First-principles data

We ran HSE03 on NbTiO4 (space group F222, no. 22) and found that its highest spin magnetic moment among all atomic sites is 0.444 μB.

When a (0001)-oriented surface of A-type Gd2O3 (film thickness 17.3 Å) is calculated with LDA, the highest spin magnetic moment among all atomic sites is 6.778 μB.

When 2H-MnBaO3 (space group P63/mmc, no. 194) is calculated with PBEsol (remark: not the ground state), the highest spin magnetic moment among all atomic sites is 2.686 μB. Experimentally, it has an ordered moment of 1.31 μB (for Mn, 1.7 K, neutron powder diffraction).

We ran LDA+U on a two-dimensional structure of β-H2NiO2 (1L) and found that its highest spin magnetic moment among all atomic sites is 1.700 μB.